Calculated properties

formula	space group	case	theory	atomic volume [Å³/atom]	lab value
InLiTe2	P3m1, No. 156	+0.75% equibiaxial strain in (0001)	PET-MAD-S 1.6 (machine-learned potential)	33	-
Ni3Co3FeMn	P4mm, No. 99	-	MACE-MPA-0 (machine-learned potential)	11	-
ordered Mg0.5Zn0.5O	Cm, No. 8	Cm-type order, 56% pairs of dissimilar atoms	RPBE	13	-
Ni3MnO4	P2/m, No. 10	-	PBEsol	9	-
ordered Hf0.8Ti0.2N	I4/mmm, No. 139	-	r2SCAN	11	-
InBiSb2Te6	R3m, No. 160	at 1 GPa	PBE+D3(BJ)	31	-
Hf3SiO8	P-43m, No. 215	-	PBE	11	-
SnMg2Se3	Immm, No. 71	-	PBEsol	23	-
Mg2GeSiO6	R3	-0.5% biaxial strain in the (0001) plane	PBEsol	9	-
ReMoO6	P4/mmm	at 7.5 GPa	revTPSS	13	-
NaHF2	R-3m, No. 166	-	PBEsol+D3(BJ)	12	volume 11.98 Å³/atom (diffraction)
ScTa2V	Pmm2	-	PET-OMat-S (machine-learned potential)	18	-
MoTiW2Se8	Pmm2, No. 25	at 1 GPa	GFN1-xTB (tight binding)	19	-
Pb5GeS4Se2	C2/m, No. 12	-	SevenNet-l3i5 (machine-learned potential)	27	-
MoWS3Se	P3m1, No. 156	-	PBE+D3(BJ)	18	-
rutile GeO2	P42/mnm, No. 136	-	PBEsol	9	volume 9.20 Å³/atom (diffraction)